First-principles data

With r2SCAN+D3(BJ)-ATM, we obtain for LaTaO4 (No. 13) an energy of formation of -3.54 eV/atom.
With GGA-PBEsol, we obtain for Sn substituting for Ga in BeTa3Ga (C2/m) (1 in 6) a lattice constant a of 9.529 Å, a lattice constant b of 9.515 Å, a lattice constant c of 3.366 Å, a mean distance from the doped site to its 9 nearest neighbours of 2.735 Å and a change in volume per atom of 1.596 %.
With HSE06@PBE, we obtain for a nanosheet of α-SnSe (No. 62) (3-layer) a calculated smallest direct gap of 1.362 eV. Experiment gives bulk SnSe (orthorhombic (GeS-type, Pnma)) a smallest direct gap of 1.07 eV (single crystal, 20 K, photoreflectance).
With GGA-PBE, we obtain for a neutral interstitial fluorine atom (F(i)) in α-Sn (cell size N_atoms = 32) a density of states within about 0.4 eV of the Fermi level of 0.138 states/eV per atom.
Calculations on lead substituting for molybdenum (PbMo) in MoRu7 (No. 35) (substitution level 1/4) with GGA-PBEsol yield a density of states within about 0.4 eV of the Fermi level of 0.814 states/eV per atom.
With DFT-LDA, we obtain for a thin film exposing the (001) face of AlN (thickness ~10 Å, B replacing the outermost Al atoms) a calculated band gap of 0.00 eV.
Calculations on arsenic substituting for silicon (AsSi) (site 3 of 4) in ordered Sn0.4Ge0.2Si0.4 (No. 44) (dopant: As, 25%) with r²SCAN yield a change in volume per atom of 2.163 %.
Calculations on the (001) facet of NiFe (No. 51) (film 17.2 angstroms in thickness) with vdW-DF2 (remark: doubtful: it includes the strain energy of another functional's geometry) yield a surface energy of 1.77 J/m2.
With PET-MAD-S 1.6+D3(BJ) (machine-learned potential), we obtain for the (110) facet of TaP (No. 109) (film 5.9 angstroms in thickness) a surface energy of 2.70 J/m2.
With r2SCAN+rVV10, we obtain for tantalum substituting for niobium (TaNb) (site 5 of 8) in Nb2CN (No. 6) (substitution level 1/16) (remark: doubtful: the cells may differ in a second way, such as a distortion that only some of them made, so their differences needn't come from the stated change) a density of states within about 0.4 eV of the Fermi level of 0.342 states/eV per atom.
With MACE-MPA-0 (machine-learned potential), we obtain for the (100) facet of IrCo6 (No. 12) (film 12.4 angstroms in thickness) a surface energy of 2.32 J/m2.
Calculations on the (11-20) facet of NaHFCl (No. 160) (film 6.1 angstroms in thickness) with r²SCAN yield a surface energy of 0.16 J/m2.
With PET-OMAD-S+D3(BJ) (machine-learned potential), we obtain for Bi2In2As3Br3 (No. 8) (remark: without LO-TO splitting) a top optical phonon of 210 cm-1.
With LAK, we obtain for Sn3MoO8 (Immm) (remark: doubtful: it includes the strain energy of another functional's geometry) an energy of formation of -1.99 eV/atom.
Calculations on a nanosheet of ordered GaSe0.5S0.5 (No. 156) (3-layer) with PBE+D3(BJ) yield a cleavage energy of 0.31 J/m2.
Calculations on the (100) surface of Al4BSb5 (Imm2) (6.3 Å film) with GGA-PBE yield a work function of 4.82 eV.
With PBE+D3(BJ), we obtain for a sheet of Janus SnSSe (P3m1) (3 layers) (remark: doubtful) an ionization energy of 6.36 eV.
With HSE06@PBE, we obtain for the (110) surface of BC2N (P2221) (12.8 Å film) (remark: doubtful: the step to a band edge, which was taken from another method's bands, may not hold here) an electron affinity of 4.74 eV.
With AM05, we obtain for indium substituting for germanium (InGe) in ZnGeN2 (No. 160) (substitution level 1/7) a calculated gap between filled and empty levels of 0.000 eV.
Calculations on a nanosheet of HfSnSe3S with GGA-PBE yield an energy of formation of -0.83 eV/atom.
Calculations on a neutral selenium-on-cadmium antisite (SeCd) (next to 1 Se and 3 Te) in ordered CdSe0.5Te0.5 (No. 156) (supercell size: 36 atoms, reference: pure elements) with LAK (remark: doubtful: it includes the strain energy of another functional's geometry) yield a defect formation energy of 2.65 eV.
With GGA-PBEsol, we obtain for carbon substituting for nitrogen (CN) in InYAl2N4 (No. 111) (dopant: C, 25%) a net spin moment of the cell of 1 μB and a largest spin moment on one atom of 0.440 μB.
Calculations on Zn3Cd2S4Se (Cm) with PET-MAD-S 1.6 (machine-learned potential) yield an energy of formation of -0.91 eV/atom.
Calculations on a neutral magnesium-site vacancy (VMg) (site 1 of 3) in ordered Mg0.5Zn0.5O (No. 156) (supercell size: 36 atoms, reference: pure elements) with r²SCAN (remark: doubtful: it includes the strain energy of another functional's geometry) yield a defect formation energy of 9.21 eV.